DFT results

| crystal | space group | case | theory | result | experimental value |
|---|---|---|---|---|---|
| rhombohedral KNa$_4$CuP$_2$ | R-3m, no. 166 | - | HSE06 | calculated E$_g$ 1.41 eV | - |
| tetragonal Sc$_4$S$_4$Br | I4/m, no. 87 | - | r2SCAN | ρ 3.57 g cm⁻³; energy relative to the most stable decomposition products 43 meV per atom; cohesive energy per atom 5.35 eV/atom; total density of states (TDOS) at E$_F$ 0.36 per eV per atom | - |
| 3C-SiC | F-43m | gap: HSE06 | the Bethe-Salpeter equation (on r2SCAN's bands) | BSE binding energy of the lowest singlet exciton 0.115 eV; energy separation from S$_1$ to the first bright excitonic state 4 meV; offset above S$_1$ of the lowest singlet exciton that is not optically dark 4 meV; total oscillator strength of the lowest bright exciton 3.63 per nm³; oscillator strength f of the lowest-energy bright exciton, maximized over light polarization 3.6 per nm³ | exciton binding energy 0.027 eV (3C, not stated) |
| monoclinic Sr$_{23}$BeZr$_4$O$_{32}$ | Cm, no. 8 | - | PBE0 | cell volume per atom 17.3 Å³/atom | - |
| cubic calcium indate (CaIn$_2$O$_4$) | Fd-3m, no. 227 | - | r2SCAN | electronic part of the relative permittivity at the r²SCAN level 3.71 | - |
| moncheite (platinum ditelluride) | - | (0001) surface | RPBE | RPBE-calculated hydrogen adsorption energy ΔE_H* 1.02 eV | - |
| Cs2SeS4 | C2 | - | HSE06+D3 | net magnetic moment μ 0.00 μB per atom | - |
| isoferroplatinum (FePt$_3$) | - | - | r2SCAN | largest atomic magnetic moment 3.61 μB; magnetisation μ$_{0M}$ 0.00 T; absolute spin polarisation at the Fermi level 0.00 %; FM stabilisation energy against the most favourable competing order -36 meV per magnetic atom | ordered moment 3.3 μB (Cu3Au type, for Fe, 0 K, saturation moment); Fe0.25Pt0.75 (alloy, Fm-3m): saturation moment per atom 0.94 μB (4.2 K, magnetization) |